Compound & Symmetry & System & Theory & Result & experimental value \\
\hline
SrFeInO$_{4}$ & R3m, #160 & - & r2SCAN+U & E$_{f}$ -2.10 eV/atom & - \\
double perovskite Ca$_{2}$InTaO$_{6}$ & - & - & r2SCAN & V/N 12.5 Å3/atom & - \\
K$_{8}$Li$_{8}$Cd$_{3}$S$_{11}$ & I$\bar{4}$m2, #119 & compare: mixture & RPBE & RPBE equilibrium volume 23.98 Å3/atom; E$_{form}$ (GGA-RPBE) -1.057 eV/atom & - \\
LaMg2Ni & Cmcm & - & r2SCAN & shear modulus 18 GPa; Young's modulus 48 GPa & - \\
YCrO$_{4}$ & I4$_{1}$/amd, #141 & - & PBE+U & V/N 13.5 Å3/atom & volume 13.17 Å³/atom (diffraction) \\
Mn$_{2}$O$_{3}$ & R$\bar{3}$, #148 & - & r2SCAN & highest magnetic moment on any atom 3.91 μB; μ$_{0M}$ 0.00 T; energy of the lowest non-ferromagnetic order relative to the ferromagnetic state -80 meV per magnetic atom & Mn2O3 (Pbca): ordered moment 4.2 μB (for Mn, 2 K, neutron powder diffraction) \\
Tl$_{3}$NiF$_{5}$ & P4/mmm, #123 & - & r2SCAN+U & V/N 17.6 Å3/atom & - \\
Cs$_{2}$Ba$_{2}$Sr$_{2}$W$_{2}$O$_{11}$ & P1, #1 & - & PBEsol & V/N 16.9 Å3/atom & - \\
Mg$_{2}$AsI & R$\bar{3}$m, #166 & - & GW (G0W0 from r2SCAN) & calculated energy gap 1.82 eV & - \\
Ba$_{2}$Mo$_{5}$O$_{8}$N & P4/mmm, #123 & - & r2SCAN & net magnetic moment μ 0.00 μB per atom & - \\
TlCrBr$_{3}$ & C2/c, #15 & - & r2SCAN+rVV10 & V/N 28.8 Å3/atom & - \\
Cs2ZnHfS4 & Fddd & - & PBE & net magnetic moment μ 0.00 μB per atom & - \\
LaPtSn & F$\bar{4}$3m, #216 & - & r2SCAN & calculated energy gap 0.00 eV & - \\
TlFe2F7 & Pmc21 & - & r2SCAN+U & E$_{f}$ -2.52 eV/atom & - \\
YXeBr$_{3}$ & I4$_{1}$32, #214 & - & r2SCAN+rVV10 & V/N 38.5 Å3/atom & - \\
cubic Laves phase YCo$_{2}$ & Fd$\bar{3}$m, #227 & - & PBE & calculated density 7.42 g/cm3; energy relative to competing phases -4 meV/atom; cohesive energy E$_{c}$ 4.93 eV/atom; density of states at the Fermi level 1.05 per eV per atom & - \\